Computed values

Formula & Symmetry & Case & Functional & Remark & Result & observed \\
\hline
tetragonal Mg$_{2}$YCP & P4mm & - & r²SCAN+rVV10 & doubtful: it includes the strain energy of another functional's geometry & heat of formation -0.6 eV atom⁻¹ & - \\
monoclinic ordered In$_{0.75}$Al$_{0.25}$Sb & Cm & Cm-ordered, unlike-pair fraction 38% & r²SCAN & - & heat of formation -0.2 eV atom⁻¹ & - \\
monoclinic indium aluminum nitride InAl$_{5}$N$_{6}$ & Cm & biaxial ε$_{∥}$ = -1.2%, (100) plane & r²SCAN & - & CBM effective mass 0.31 m_e & - \\
trigonal magnesium cadmium zinc selenide MgCdZn$_{8}$Se$_{10}$ & P3m1 & biaxial ε$_{∥}$ = +1.5%, (10$\bar{1}$0) plane & PBEsol & - & computed band-gap energy 0.8 eV & - \\
matlockite-type BaFI & P4/nmm & under uniaxial strain of -2.25% in the [110] direction, other dimensions fixed & PBE+D3(BJ) & - & CBM effective mass 0.44 m_e & - \\
SnGe7 & P3m1 & - & rSCAN & - & computed band-gap energy 0.0 eV & SnGe7 (alloy, Fd-3m): band gap = 0.46 eV (film, 295 K, photoluminescence peak) \\
delta-cesium lead iodide & Pnma & - & PBEsol & - & heat of formation -1.2 eV atom⁻¹ & formation enthalpy = -538.9 kJ/mol, or -1.117 eV/atom (solution calorimetry in DMSO) \\
rhombohedral potassium lithium tantalum oxide KLiTa$_{2}$O$_{6}$ & R32 & - & PBEsol & - & computed band-gap energy 2.6 eV & - \\
CuAlTe2 & Amm2 & - & AM05 & doubtful: it includes the strain energy of another functional's geometry & heat of formation 0.0 eV atom⁻¹ & - \\
hexagonal intermetallic CoFe & P$\bar{6}$m2 & [0001]–[11$\bar{2}$0] shear strain: +4.5% & PBE & not the ground state & mean distance to the closest neighbouring atom 2.498 Å; minimum first-shell distance around Fe 2.498 Å; first-shell Fe bond distance (max.) 2.591 Å & - \\
trigonal B$_{3}$ScAl$_{2}$N$_{6}$ & P31m & - & HSE06 & - & computed minimum vertical band gap 5.023 eV & - \\
niobium diselenide (NbSe$_{2}$) & - & two-dimensional structure & PBE & - & cell length a 3.474 Å; mean distance to the closest neighbouring atom 2.615 Å; thickness excluding van der Waals radii 3.356 Å; minimum first-shell distance around Nb 2.615 Å; first-shell Nb bond distance (max.) 2.615 Å & - \\